Relaxed structures from a DFT study of Mn on B's site in BP (F-43m)

They can include metastable forms and reference structures, such as a clean host or a free molecule. Learned potentials proposed many of the starting structures, and made any amorphous part.

A periodic cell (B26MnP27, charge -2), relaxed in HSE06 with forces of up to 0.30 eV/Å left:
54
Lattice="-6.8043 0 6.8043 0 6.8043 6.8043 -6.8043 6.8043 0" pbc="T T T"
B -4.473 4.471 0.015
P -3.399 3.402 3.405
P -5.674 5.674 3.389
P -7.932 7.934 3.386
B -6.826 2.291 4.538
B -9.071 4.532 4.539
B -4.542 4.544 4.546
B -11.291 6.792 4.508
B -6.803 6.805 4.544
B -6.792 11.288 4.506
B -9.064 9.064 4.551
P -5.672 3.398 5.669
P -7.938 5.668 5.667
P -3.393 5.673 5.669
P -10.214 7.936 5.671
P -5.666 7.939 5.668
P -7.936 10.214 5.67
B -6.803 4.536 6.815
B -9.074 6.801 6.814
B -4.532 6.804 6.814
B -11.345 9.071 6.822
B -6.802 9.073 6.814
B -9.065 11.347 6.823
P -7.934 3.392 7.936
P -10.217 5.671 7.941
P -5.666 5.669 7.944
P -12.501 7.928 7.935
P -7.939 7.939 7.944
P -3.39 7.936 7.937
P -10.203 10.205 7.917
P -5.669 10.215 7.94
P -7.916 12.502 7.932
B -9.065 4.545 9.08
B -11.347 6.822 9.077
B -6.803 6.803 9.093
B -13.591 9.062 9.072
B -9.076 9.078 9.079
B -4.542 9.066 9.081
B -11.333 11.334 9.078
B -6.821 11.345 9.077
B -9.057 13.592 9.07
P -7.936 5.673 10.228
P -10.209 7.927 10.195
P -5.672 7.936 10.227
P -12.481 10.182 10.18
P -7.927 10.212 10.195
P -10.182 12.484 10.181
B -9.089 6.83 11.345
B -11.335 9.071 11.342
P -12.237 12.225 12.31
P -8.021 8.033 12.466
P -10.186 10.186 12.48
Mn -6.692 6.703 13.357
B -9.094 9.097 13.603

A periodic cell (B26MnP27, charge +3, net moment 3 μB), relaxed in HSE06 with forces of up to 0.20 eV/Å left:
54
Lattice="-6.8043 0 6.8043 0 6.8043 6.8043 -6.8043 6.8043 0" pbc="T T T"
B -2.283 2.301 0.033
B -4.507 4.522 0.032
B -2.289 0.04 2.31
B -4.524 2.282 2.286
B -0.025 2.268 2.261
B -6.769 4.515 2.31
B -2.268 4.538 2.274
B -4.543 6.776 2.256
P -3.392 3.413 3.404
P -5.665 5.682 3.426
P -7.926 7.946 3.426
B -4.506 0.039 4.527
B -6.767 2.301 4.527
B -2.265 2.281 4.536
B -4.523 4.54 4.535
B -9.066 4.543 4.552
B -6.796 6.813 4.553
B -4.532 9.079 4.557
P -5.666 3.435 5.67
P -7.931 5.679 5.674
P -3.45 5.694 5.69
P -10.177 7.942 5.67
P -5.666 7.943 5.679
P -7.916 10.157 5.689
Mn -0.894 5.911 5.93
B -4.552 2.255 6.755
B -6.798 4.554 6.81
B -9.057 6.811 6.811
B -4.535 6.835 6.834
B -6.776 9.072 6.835
B -9.118 11.296 6.825
P -7.93 3.428 7.935
P -10.183 5.678 7.934
P -5.668 5.682 7.936
P -7.929 7.941 7.936
P -12.375 8.043 8.041
P -3.4 7.957 7.952
P -10.227 10.188 7.992
P -5.655 10.209 7.952
P -8.017 12.397 8.133
B -4.542 4.557 9.078
B -6.778 6.832 9.07
B -9.053 9.068 9.077
P -7.921 5.687 10.15
P -10.221 7.975 10.195
P -5.66 7.951 10.207
P -12.443 10.194 10.194
P -7.942 10.212 10.222
P -10.202 12.47 10.221
B -9.099 6.831 11.3
B -13.578 11.315 11.302
P -8.006 8.11 12.407
P -12.309 12.405 12.403
P -10.198 10.217 12.48

A periodic cell (B26MnP27, charge +4, net moment 2 μB), relaxed in HSE06:
54
Lattice="-6.8043 0 6.8043 0 6.8043 6.8043 -6.8043 6.8043 0" pbc="T T T"
Mn -6.805 6.807 0.179
B -2.304 0.029 2.284
B -6.785 4.5 2.286
B -4.499 6.777 2.284
P -3.401 3.403 3.403
P -5.676 5.672 3.408
P -7.931 7.939 3.408
B -4.53 0.033 4.518
B -6.779 2.273 4.519
B -2.266 2.269 4.511
B -4.537 4.537 4.512
B -0.024 4.533 4.519
B -6.804 6.805 4.513
B -2.273 6.773 4.518
P -5.67 3.42 5.665
P -7.934 5.675 5.681
P -3.423 5.669 5.665
P -10.184 7.941 5.665
P -5.674 7.936 5.681
P -7.937 10.19 5.665
B -4.497 2.306 6.75
B -2.306 4.5 6.75
B -6.8 4.542 6.78
B -9.067 6.808 6.78
B -4.54 6.803 6.78
B -6.807 9.069 6.78
P -7.935 3.412 7.939
P -10.194 5.669 7.938
P -3.413 7.941 7.938
P -5.672 10.198 7.939
P -5.671 5.674 7.95
P -7.936 7.937 7.95
P -10.206 10.208 7.963
P -12.264 8.145 8.104
P -8.147 12.269 8.104
B -9.069 4.537 9.047
B -6.804 6.805 9.05
B -4.538 9.073 9.047
B -6.822 2.307 9.09
B -4.545 4.546 9.069
B -9.062 9.065 9.069
P -7.939 5.667 10.201
P -10.196 7.944 10.23
P -5.668 7.943 10.201
P -12.471 10.221 10.23
P -7.941 10.194 10.23
P -10.216 12.471 10.23
B -11.338 9.077 11.335
B -9.073 11.338 11.335
P -8.044 8.039 12.351
P -12.369 12.377 12.352
P -10.206 10.208 12.497
B -9.085 9.087 13.596
B -11.327 11.328 13.596

A periodic cell (B26MnP27, net moment 2 μB), relaxed in HSE06 with forces of up to 0.16 eV/Å left:
54
Lattice="-6.8043 0 6.8043 0 6.8043 6.8043 -6.8043 6.8043 0" pbc="T T T"
B -2.33 2.329 0.019
B -4.473 4.478 0.019
B -2.281 0.005 2.277
B -4.543 2.263 2.295
B -0.009 2.28 2.275
B -6.794 4.526 2.275
B -2.26 4.543 2.295
P -3.402 3.403 3.413
P -5.672 5.678 3.392
P -7.935 7.933 3.391
B -6.812 2.302 4.532
B -9.066 4.542 4.543
B -4.546 4.543 4.542
B -11.307 6.793 4.537
B -6.804 6.805 4.539
B -2.3 6.817 4.537
B -9.061 9.067 4.542
B -4.541 9.069 4.542
B -6.796 11.309 4.532
P -5.673 3.41 5.674
P -7.934 5.675 5.67
P -3.414 5.675 5.669
P -10.194 7.936 5.669
P -5.673 7.936 5.67
P -7.934 10.201 5.674
B -4.522 2.279 6.797
B -6.805 4.542 6.817
B -2.281 4.528 6.797
B -9.067 6.803 6.816
B -4.541 6.808 6.816
B -6.802 9.068 6.817
P -7.946 3.413 7.937
P -10.193 5.664 7.942
P -5.674 5.676 7.944
P -7.934 7.934 7.944
P -3.414 7.947 7.942
P -10.206 10.208 7.933
P -5.661 10.198 7.937
P -12.414 7.997 8.001
P -7.998 12.418 8.001
B -4.537 4.537 9.076
B -11.326 6.801 9.081
B -6.804 6.806 9.096
B -9.07 9.074 9.076
P -7.933 5.681 10.23
P -10.212 7.939 10.198
P -5.675 7.93 10.231
P -12.478 10.198 10.194
P -7.934 10.217 10.194
P -10.199 12.476 10.198
P -8.116 8.128 12.395
P -12.295 12.286 12.395
P -10.206 10.208 12.471
Mn -6.804 6.805 13.458

A periodic cell (B26MnP27, net moment 4 μB), relaxed in HSE06:
54
Lattice="-6.8043 0 6.8043 0 6.8043 6.8043 -6.8043 6.8043 0" pbc="T T T"
Mn 0.001 0.001 0
B -2.291 0.012 2.304
B -4.535 2.268 2.267
B -0.009 2.297 2.305
B -6.794 4.51 2.305
B -4.512 6.795 2.304
P -3.401 3.403 3.399
P -5.669 5.67 3.412
P -7.938 7.94 3.412
B -9.072 4.537 4.542
B -4.534 4.536 4.549
B -6.804 6.805 4.547
B -9.074 9.075 4.549
B -4.535 9.074 4.542
P -5.679 3.403 5.665
P -7.939 5.671 5.669
P -3.399 5.68 5.665
P -10.208 7.931 5.665
P -5.668 7.94 5.669
P -7.928 10.208 5.665
B -4.535 2.272 6.792
B -6.805 4.537 6.81
B -2.268 4.534 6.792
B -9.074 6.803 6.81
B -4.533 6.807 6.81
B -6.802 9.074 6.81
P -7.94 3.4 7.929
P -10.212 5.668 7.929
P -5.67 5.673 7.933
P -7.937 7.938 7.933
P -3.395 7.943 7.929
P -10.206 10.208 7.94
P -5.667 10.21 7.929
P -12.364 8.054 8.101
P -8.047 12.361 8.101
B -9.072 4.538 9.071
B -4.54 4.542 9.078
B -6.804 6.805 9.074
B -9.067 9.069 9.078
P -7.937 5.671 10.198
P -10.203 7.929 10.206
P -5.67 7.94 10.198
P -12.485 10.21 10.206
P -7.926 10.205 10.206
P -10.209 12.486 10.206
B -6.799 4.51 11.309
B -9.097 6.808 11.31
B -4.511 6.803 11.31
B -6.808 9.1 11.309
P -8.072 8.079 12.331
P -12.339 12.336 12.331
P -10.206 10.208 12.483
B -9.095 9.1 13.597
B -11.317 11.315 13.597

A periodic cell (B26MnP27, charge -1, net moment 3 μB), relaxed in HSE06 with forces of up to 0.16 eV/Å left:
54
Lattice="-6.8043 0 6.8043 0 6.8043 6.8043 -6.8043 6.8043 0" pbc="T T T"
B -6.79 4.518 2.292
B -9.079 6.797 2.294
B -4.513 6.8 2.294
B -6.803 9.078 2.291
P -3.394 3.396 3.399
P -5.66 5.666 3.402
P -7.932 7.93 3.402
B -9.062 4.531 4.536
B -4.529 4.53 4.55
B -6.796 6.798 4.544
B -9.063 9.066 4.55
B -4.53 9.065 4.536
P -5.664 3.385 5.67
P -7.931 5.663 5.668
P -3.385 5.667 5.666
P -10.207 7.929 5.666
P -5.661 7.933 5.668
P -7.928 10.21 5.67
B -6.797 4.525 6.808
B -9.07 6.796 6.808
B -4.523 6.8 6.808
B -11.339 9.057 6.821
B -6.795 9.071 6.808
B -9.058 11.343 6.821
P -7.935 3.385 7.925
P -10.209 5.661 7.928
P -5.663 5.665 7.929
P -7.929 7.931 7.929
P -3.384 7.935 7.929
P -10.198 10.2 7.923
P -5.657 10.211 7.925
P -12.432 7.969 8.049
P -7.965 12.431 8.05
B -9.062 4.532 9.07
B -6.796 6.798 9.074
B -9.062 9.066 9.069
B -4.531 9.065 9.07
B -11.335 11.334 9.07
P -7.931 5.666 10.203
P -10.202 7.925 10.191
P -5.661 7.93 10.203
P -12.476 10.192 10.187
P -7.921 10.208 10.188
P -10.195 12.475 10.191
B -9.098 6.81 11.307
B -6.803 9.104 11.303
B -13.594 11.296 11.303
B -11.298 13.59 11.307
P -8.078 8.095 12.32
P -12.319 12.306 12.32
P -10.198 10.2 12.473
Mn -6.796 6.798 13.499
B -9.097 9.097 13.589
B -11.3 11.303 13.589

A periodic cell (B26MnP27, charge -1, net moment 5 μB), relaxed in HSE06 with forces of up to 0.19 eV/Å left:
54
Lattice="-6.8043 0 6.8043 0 6.8043 6.8043 -6.8043 6.8043 0" pbc="T T T"
Mn -6.796 6.798 0.05
P -3.394 3.396 3.386
P -5.666 5.668 3.383
P -7.926 7.928 3.384
B -4.532 4.534 4.529
B -6.796 6.798 4.534
B -9.06 9.062 4.53
P -5.663 3.394 5.657
P -7.932 5.662 5.658
P -3.392 5.664 5.656
P -10.201 7.932 5.656
P -5.66 7.933 5.658
P -7.929 10.202 5.657
B -6.794 4.531 6.8
B -9.065 6.799 6.8
B -4.528 6.797 6.8
B -11.3 9.1 6.801
B -6.798 9.065 6.8
B -9.096 11.3 6.801
P -7.927 3.39 7.92
P -10.204 5.666 7.921
P -5.66 5.663 7.928
P -7.932 7.933 7.928
P -3.388 7.93 7.922
P -10.198 10.2 7.909
P -5.665 10.206 7.92
P -12.317 8.083 8.075
P -8.08 12.317 8.075
B -9.061 4.533 9.061
B -11.3 6.802 9.1
B -6.796 6.798 9.067
B -13.596 9.098 9.099
B -9.064 9.065 9.071
B -4.532 9.064 9.061
B -11.332 11.335 9.071
B -6.801 11.302 9.099
B -9.096 13.598 9.1
P -7.929 5.665 10.196
P -10.192 7.917 10.202
P -5.663 7.931 10.196
P -12.482 10.207 10.2
P -7.915 10.193 10.2
P -10.205 12.484 10.201
B -9.087 6.808 11.312
B -11.331 9.068 11.337
B -6.806 9.089 11.313
B -13.59 11.311 11.313
B -9.066 11.333 11.337
B -11.31 13.592 11.312
P -8.052 8.055 12.332
P -12.345 12.346 12.333
P -10.198 10.2 12.474
B -9.084 9.087 13.588
B -11.312 11.313 13.588

A periodic cell (B26MnP27, charge +1, net moment 1 μB), relaxed in HSE06:
54
Lattice="-6.8043 0 6.8043 0 6.8043 6.8043 -6.8043 6.8043 0" pbc="T T T"
Mn -6.799 6.803 0.131
B -2.296 0.015 2.295
B -0.006 2.296 2.293
B -6.787 4.505 2.293
B -4.498 6.787 2.295
P -3.397 3.401 3.386
P -5.669 5.673 3.399
P -7.929 7.933 3.398
B -4.524 0.015 4.514
B -6.787 2.275 4.513
B -2.261 2.266 4.528
B -9.068 4.534 4.54
B -4.533 4.535 4.528
B -6.799 6.803 4.537
P -5.672 3.409 5.652
P -7.933 5.669 5.661
P -3.406 5.675 5.652
P -10.192 7.931 5.652
P -5.665 7.937 5.662
P -7.926 10.197 5.652
B -4.506 2.291 6.76
B -11.326 4.526 6.799
B -6.798 4.536 6.8
B -2.287 4.51 6.76
B -9.066 6.803 6.8
B -4.532 6.803 6.8
B -6.8 9.07 6.8
P -7.931 3.402 7.921
P -10.197 5.669 7.922
P -5.667 5.671 7.923
P -7.931 7.935 7.923
P -3.401 7.938 7.922
P -10.201 10.205 7.94
P -5.667 10.203 7.921
P -12.324 8.078 8.057
P -8.079 12.332 8.057
B -9.067 4.532 9.061
B -4.538 4.541 9.07
B -6.799 6.803 9.063
B -9.06 9.065 9.07
B -4.531 9.074 9.062
P -7.934 5.666 10.181
P -10.189 7.939 10.21
P -5.664 7.94 10.181
P -12.469 10.215 10.209
P -7.934 10.195 10.209
P -10.213 12.471 10.21
B -6.811 4.527 11.317
B -9.074 6.786 11.318
B -11.335 9.072 11.344
P -7.994 7.998 12.374
P -12.408 12.412 12.374
P -10.201 10.205 12.472
B -9.077 9.08 13.603

A periodic cell (B26MnP27, charge +1, net moment 3 μB), relaxed in HSE06 with forces of up to 0.11 eV/Å left:
54
Lattice="-6.8043 0 6.8043 0 6.8043 6.8043 -6.8043 6.8043 0" pbc="T T T"
Mn -6.799 6.803 0.063
B -2.287 0.015 2.281
B -4.533 2.264 2.271
B -6.787 4.506 2.283
B -4.506 6.787 2.281
P -3.397 3.401 3.393
P -5.671 5.674 3.393
P -7.926 7.932 3.393
B -4.514 0.005 4.519
B -6.799 2.286 4.517
B -9.062 4.539 4.539
B -4.535 4.538 4.527
B -6.799 6.803 4.533
B -2.28 6.797 4.519
B -9.063 9.068 4.527
B -4.536 9.067 4.54
P -5.674 3.413 5.655
P -7.93 5.673 5.662
P -3.409 5.677 5.655
P -10.189 7.929 5.655
P -5.668 7.933 5.662
P -7.924 10.193 5.655
B -9.101 2.303 6.803
B -4.506 2.293 6.76
B -11.301 4.499 6.803
B -6.799 4.541 6.802
B -2.287 4.509 6.76
B -9.063 6.802 6.803
B -4.535 6.804 6.802
B -6.799 9.065 6.802
P -7.935 3.413 7.922
P -10.191 5.665 7.923
P -5.67 5.676 7.927
P -7.928 7.93 7.927
P -3.407 7.94 7.923
P -10.201 10.205 7.942
P -5.663 10.194 7.923
P -12.315 8.095 8.072
P -8.088 12.315 8.072
B -6.811 2.296 9.087
B -9.065 4.537 9.075
B -4.54 4.543 9.067
B -6.799 6.803 9.074
B -9.058 9.062 9.067
P -7.928 5.672 10.2
P -10.195 7.94 10.204
P -5.67 7.934 10.2
P -12.469 10.21 10.203
P -7.934 10.2 10.203
P -10.207 12.471 10.204
B -13.603 11.32 11.321
P -8.069 8.077 12.368
P -12.334 12.333 12.368
P -10.201 10.205 12.467

A periodic cell (B26MnP27, charge +2, net moment 2 μB), relaxed in DD-RSH-CAM with forces of up to 0.11 eV/Å left:
54
Lattice="-6.8043 0 6.8043 0 6.8043 6.8043 -6.8043 6.8043 0" pbc="T T T"
B -2.284 2.288 0.008
B -4.519 4.518 0.008
Mn -6.803 6.805 0.139
B -2.303 0.032 2.298
B -4.533 2.272 2.264
B -0.023 2.309 2.3
B -6.78 4.498 2.299
B -4.5 6.774 2.298
P -3.401 3.403 3.391
P -5.678 5.675 3.406
P -7.93 7.936 3.406
B -4.528 0.034 4.52
B -6.775 2.276 4.522
B -2.266 2.269 4.53
B -9.072 4.534 4.546
B -4.537 4.537 4.53
B -0.028 4.531 4.522
B -6.804 6.806 4.541
B -2.275 6.773 4.52
B -4.535 9.077 4.546
P -5.675 3.419 5.66
P -7.937 5.672 5.664
P -3.419 5.675 5.659
P -10.188 7.936 5.66
P -5.67 7.939 5.664
P -7.933 10.192 5.66
B -4.504 2.301 6.759
B -6.803 4.543 6.803
B -2.299 4.506 6.759
B -9.068 6.805 6.803
B -4.54 6.806 6.803
B -6.805 9.067 6.804
P -7.936 3.416 7.923
P -10.194 5.67 7.922
P -5.671 5.675 7.929
P -7.936 7.936 7.929
P -3.413 7.941 7.923
P -10.206 10.208 7.943
P -5.671 10.195 7.923
P -12.271 8.144 8.119
P -8.141 12.271 8.118
B -9.074 4.535 9.068
B -4.543 4.544 9.076
B -6.804 6.805 9.066
B -9.065 9.066 9.076
P -7.937 5.671 10.181
P -10.197 7.943 10.214
P -5.67 7.94 10.181
P -12.473 10.221 10.216
P -7.938 10.194 10.216
P -10.214 12.472 10.214
P -8.075 8.074 12.321
P -12.336 12.341 12.32
P -10.206 10.207 12.479

A periodic cell (B26MnP27, charge +1, net moment 3 μB), relaxed in DD-RSH-CAM with forces of up to 0.15 eV/Å left:
54
Lattice="-6.8043 0 6.8043 0 6.8043 6.8043 -6.8043 6.8043 0" pbc="T T T"
B -2.304 2.307 0.009
B -4.499 4.5 0.009
Mn -6.804 6.805 0.015
B -2.292 0.022 2.288
B -4.54 2.265 2.278
B -0.016 2.296 2.288
B -6.787 4.51 2.288
B -2.263 4.541 2.278
B -4.511 6.785 2.288
P -3.402 3.403 3.398
P -5.675 5.675 3.4
P -7.933 7.936 3.4
B -4.513 0.009 4.521
B -6.803 2.294 4.521
B -9.069 4.539 4.543
B -4.539 4.539 4.535
B -6.804 6.806 4.539
B -2.29 6.798 4.521
B -9.068 9.072 4.535
B -4.538 9.072 4.543
B -6.805 11.317 4.521
P -5.677 3.416 5.662
P -7.936 5.674 5.666
P -3.414 5.677 5.662
P -10.194 7.934 5.662
P -5.672 7.937 5.666
P -7.93 10.195 5.662
B -4.511 2.295 6.769
B -6.804 4.543 6.809
B -2.292 4.512 6.769
B -9.068 6.804 6.809
B -4.54 6.807 6.809
B -6.803 9.067 6.809
P -7.941 3.415 7.929
P -10.195 5.666 7.93
P -5.673 5.676 7.935
P -7.934 7.935 7.935
P -3.412 7.945 7.93
P -10.206 10.208 7.941
P -5.666 10.196 7.929
P -12.305 8.109 8.098
P -8.106 12.306 8.098
B -4.541 4.542 9.076
B -6.804 6.805 9.08
B -9.066 9.069 9.076
P -7.931 5.675 10.207
P -10.202 7.936 10.208
P -5.676 7.936 10.207
P -12.481 10.209 10.207
P -7.931 10.206 10.207
P -10.209 12.48 10.209
P -8.108 8.113 12.344
P -12.304 12.302 12.344
P -10.206 10.207 12.482

A periodic cell (B26MnP27), relaxed in DD-RSH-CAM:
54
Lattice="-6.8043 0 6.8043 0 6.8043 6.8043 -6.8043 6.8043 0" pbc="T T T"
Mn -6.796 6.798 0.057
B -2.285 0.004 2.287
B -6.79 4.505 2.286
B -4.503 6.788 2.287
P -3.394 3.396 3.388
P -5.665 5.666 3.389
P -7.927 7.93 3.389
B -4.532 4.532 4.531
B -6.796 6.798 4.532
B -9.06 9.064 4.531
P -5.668 3.397 5.655
P -7.93 5.664 5.658
P -3.397 5.668 5.654
P -10.195 7.928 5.654
P -5.662 7.932 5.658
P -7.924 10.198 5.654
B -4.509 2.282 6.782
B -6.796 4.531 6.8
B -2.279 4.51 6.782
B -9.064 6.798 6.8
B -4.528 6.798 6.8
B -6.796 9.065 6.8
P -7.932 3.396 7.92
P -10.197 5.66 7.92
P -5.663 5.665 7.926
P -7.93 7.931 7.926
P -3.395 7.936 7.92
P -10.198 10.2 7.922
P -5.66 10.2 7.92
P -12.359 8.037 8.033
P -8.038 12.363 8.033
B -6.802 2.287 9.09
B -9.061 4.532 9.066
B -6.796 6.798 9.069
B -9.062 9.064 9.069
B -4.531 9.064 9.066
B -11.334 11.336 9.069
P -7.928 5.664 10.195
P -10.193 7.925 10.2
P -5.664 7.932 10.195
P -12.474 10.205 10.199
P -7.922 10.195 10.199
P -10.204 12.475 10.2
B -9.078 6.798 11.321
B -11.333 9.066 11.337
B -6.801 9.081 11.32
B -13.596 11.319 11.32
B -9.064 11.334 11.337
B -11.318 13.602 11.32
P -8.016 8.018 12.385
P -12.38 12.382 12.385
P -10.198 10.2 12.467
B -9.089 9.091 13.591
B -11.308 11.309 13.591

A periodic cell (B26MnP27, charge -1, net moment 1 μB), relaxed in DD-RSH-CAM:
54
Lattice="-6.8043 0 6.8043 0 6.8043 6.8043 -6.8043 6.8043 0" pbc="T T T"
P -3.397 3.402 3.389
P -5.667 5.673 3.38
P -7.931 7.936 3.38
B -4.535 4.541 4.533
B -6.799 6.804 4.528
B -9.062 9.067 4.532
P -5.669 3.4 5.654
P -7.934 5.67 5.654
P -3.393 5.675 5.654
P -10.204 7.934 5.654
P -5.664 7.939 5.654
P -7.928 10.208 5.654
B -4.526 2.274 6.798
B -6.8 4.537 6.8
B -2.267 4.53 6.797
B -9.068 6.803 6.8
B -4.53 6.806 6.8
B -6.797 9.072 6.8
P -7.934 3.398 7.922
P -10.206 5.668 7.923
P -5.664 5.67 7.927
P -7.934 7.939 7.927
P -3.391 7.94 7.924
P -10.201 10.207 7.905
P -5.663 10.21 7.922
P -12.422 7.987 7.988
P -7.98 12.426 7.987
B -9.06 4.543 9.068
B -11.328 6.811 9.075
B -6.799 6.804 9.071
B -13.597 9.079 9.074
B -9.07 9.076 9.066
B -4.537 9.065 9.068
B -11.332 11.337 9.066
B -6.804 11.334 9.074
B -9.074 13.601 9.076
P -7.928 5.675 10.206
P -10.208 7.925 10.183
P -5.67 7.934 10.206
P -12.483 10.196 10.18
P -7.919 10.217 10.179
P -10.194 12.487 10.183
B -9.097 6.823 11.312
B -11.334 9.074 11.332
B -6.817 9.109 11.308
B -13.585 11.305 11.309
B -9.068 11.339 11.332
B -11.305 13.59 11.312
P -8.085 8.101 12.354
P -12.318 12.313 12.355
P -10.201 10.207 12.474
Mn -6.8 6.805 13.469
B -9.107 9.114 13.595
B -11.295 11.299 13.595

A periodic cell (B26MnP27, charge +4), relaxed in DD-RSH-CAM with forces of up to 0.16 eV/Å left:
54
Lattice="-6.8043 0 6.8043 0 6.8043 6.8043 -6.8043 6.8043 0" pbc="T T T"
B -2.298 2.322 0.025
B -4.488 4.502 0.021
B -0.037 2.259 2.244
B -4.554 6.765 2.241
B -2.288 0.042 2.3
B -4.535 2.27 2.278
B -6.768 4.513 2.299
B -2.27 4.539 2.273
P -3.396 3.41 3.421
P -5.669 5.674 3.428
P -7.932 7.947 3.429
B -4.507 0.017 4.522
B -6.78 2.302 4.524
B -2.278 2.27 4.524
B -4.534 4.531 4.525
B -9.055 4.553 4.542
B -6.792 6.819 4.54
P -5.673 3.425 5.685
P -7.929 5.681 5.684
P -3.433 5.69 5.688
P -10.188 7.936 5.687
P -5.661 7.945 5.68
P -7.918 10.179 5.689
Mn -0.746 6.06 6.058
B -4.55 2.258 6.768
B -2.29 4.515 6.794
B -6.795 4.559 6.806
B -9.056 6.811 6.802
B -4.53 6.832 6.812
B -6.78 9.074 6.808
P -7.939 3.431 7.947
P -10.184 5.67 7.946
P -5.664 5.682 7.949
P -7.928 7.944 7.951
P -12.417 8.006 8.003
P -3.407 7.953 7.963
P -10.215 10.198 7.963
P -5.658 10.201 7.965
P -8.017 12.396 8.12
B -4.532 4.55 9.063
B -6.782 6.826 9.065
B -9.059 9.076 9.064
P -7.92 5.687 10.19
P -5.665 7.943 10.237
P -10.224 7.968 10.187
P -12.447 10.195 10.185
P -7.944 10.205 10.224
P -10.204 12.469 10.221
B -6.797 4.501 11.298
B -9.1 6.813 11.304
B -11.331 9.086 11.341
P -8.063 8.137 12.413
P -12.288 12.348 12.417
P -10.199 10.214 12.485

A periodic cell (B26MnP27, charge +4, net moment 2 μB), relaxed in DD-RSH-CAM with forces of up to 0.14 eV/Å left:
54
Lattice="-6.8043 0 6.8043 0 6.8043 6.8043 -6.8043 6.8043 0" pbc="T T T"
B -2.292 2.315 0.026
B -4.493 4.513 0.027
B -4.549 6.773 2.25
B -2.298 0.042 2.314
B -4.523 2.282 2.276
B -0.027 2.259 2.252
B -6.768 4.509 2.312
P -3.391 3.414 3.42
P -5.666 5.677 3.428
P -7.929 7.946 3.428
B -4.496 0.041 4.516
B -6.769 2.313 4.515
B -2.265 2.279 4.531
B -9.065 4.544 4.548
B -4.525 4.541 4.531
B -6.797 6.812 4.541
B -4.538 9.073 4.547
P -5.667 3.431 5.677
P -7.928 5.683 5.688
P -3.439 5.688 5.689
P -10.179 7.943 5.678
P -5.667 7.942 5.691
P -7.92 10.17 5.689
Mn -0.805 6.001 6.007
B -4.557 2.249 6.758
B -6.796 4.553 6.8
B -9.058 6.812 6.802
B -4.535 6.824 6.817
B -6.786 9.073 6.818
B -9.112 11.301 6.822
P -7.93 3.426 7.948
P -10.185 5.676 7.947
P -5.667 5.683 7.951
P -7.928 7.941 7.952
P -12.409 8.007 8.005
P -3.402 7.953 7.955
P -10.229 10.186 7.982
P -5.659 10.207 7.956
P -8.043 12.373 8.178
B -9.068 4.541 9.072
B -4.543 4.549 9.072
B -6.784 6.825 9.068
B -9.059 9.068 9.071
P -7.923 5.683 10.175
P -10.229 7.968 10.19
P -5.661 7.951 10.215
P -12.449 10.186 10.189
P -7.945 10.212 10.22
P -10.204 12.468 10.221
B -9.101 6.835 11.301
B -13.573 11.312 11.303
P -8.048 8.176 12.371
P -12.242 12.365 12.37
P -10.201 10.215 12.486

A periodic cell (B26MnP27, charge -2), relaxed in DD-RSH-CAM:
54
Lattice="-6.8043 0 6.8043 0 6.8043 6.8043 -6.8043 6.8043 0" pbc="T T T"
B -4.485 4.482 0.013
P -3.4 3.4 3.4
P -5.671 5.673 3.39
P -7.933 7.935 3.385
B -9.073 4.533 4.544
B -4.539 4.542 4.546
B -11.292 6.796 4.506
B -6.804 6.804 4.542
B -9.065 9.066 4.549
B -4.532 9.074 4.544
B -6.796 11.289 4.506
P -5.67 3.395 5.669
P -7.937 5.67 5.67
P -3.392 5.673 5.669
P -10.214 7.94 5.67
P -5.669 7.937 5.669
P -7.939 10.213 5.67
B -6.803 4.534 6.813
B -9.076 6.803 6.815
B -4.532 6.805 6.814
B -11.338 9.077 6.827
B -6.801 9.076 6.815
B -9.071 11.34 6.827
P -7.934 3.387 7.934
P -10.218 5.67 7.942
P -5.668 5.669 7.942
P -12.48 7.939 7.942
P -7.939 7.94 7.942
P -3.383 7.935 7.934
P -10.204 10.207 7.922
P -5.67 10.217 7.942
P -7.929 12.481 7.939
B -9.062 4.543 9.077
B -11.346 6.824 9.081
B -6.803 6.804 9.09
B -13.587 9.059 9.071
B -9.076 9.077 9.083
B -4.541 9.062 9.076
B -11.336 11.337 9.084
B -6.823 11.346 9.081
B -9.054 13.589 9.071
P -7.937 5.674 10.225
P -10.212 7.925 10.198
P -5.673 7.939 10.224
P -12.489 10.183 10.183
P -7.925 10.215 10.196
P -10.182 12.491 10.184
B -9.091 6.833 11.339
B -6.83 9.097 11.339
P -12.237 12.227 12.287
P -8.016 8.025 12.441
P -10.19 10.19 12.491
Mn -6.684 6.696 13.376
B -9.083 9.088 13.594

A periodic cell (B26MnP27, charge -2, net moment 4 μB), relaxed in DD-RSH-CAM with forces of up to 0.11 eV/Å left:
54
Lattice="-6.8043 0 6.8043 0 6.8043 6.8043 -6.8043 6.8043 0" pbc="T T T"
B -6.801 4.501 2.298
B -9.093 6.795 2.298
P -3.395 3.396 3.383
P -5.667 5.668 3.387
P -7.927 7.929 3.385
B -9.067 4.529 4.54
B -4.53 4.533 4.535
B -6.797 6.799 4.543
B -9.064 9.063 4.536
B -4.528 9.069 4.54
P -5.668 3.396 5.659
P -7.932 5.664 5.657
P -3.393 5.669 5.658
P -10.201 7.929 5.658
P -5.663 7.934 5.657
P -7.926 10.201 5.658
B -6.798 4.534 6.807
B -9.064 6.796 6.807
B -4.531 6.801 6.807
B -11.305 9.099 6.81
B -6.796 9.064 6.807
B -9.093 11.304 6.809
P -7.928 3.39 7.919
P -10.205 5.665 7.921
P -5.664 5.665 7.927
P -7.93 7.932 7.927
P -3.388 7.931 7.92
P -10.199 10.202 7.911
P -5.666 10.205 7.92
P -12.334 8.067 8.074
P -8.061 12.337 8.07
B -9.063 4.531 9.066
B -11.302 6.802 9.106
B -6.797 6.799 9.074
B -13.598 9.094 9.101
B -9.063 9.063 9.075
B -4.53 9.065 9.066
B -11.337 11.339 9.075
P -7.928 5.665 10.193
P -10.194 7.915 10.198
P -5.665 7.931 10.193
P -12.488 10.203 10.194
P -7.913 10.197 10.196
P -10.202 12.489 10.194
B -9.093 6.811 11.312
B -6.81 9.097 11.314
B -13.592 11.3 11.311
B -11.301 13.593 11.308
P -8.07 8.074 12.32
P -12.312 12.31 12.302
P -10.199 10.2 12.477
B -9.088 9.09 13.595
B -11.306 11.307 13.599
Mn -13.583 13.59 13.589
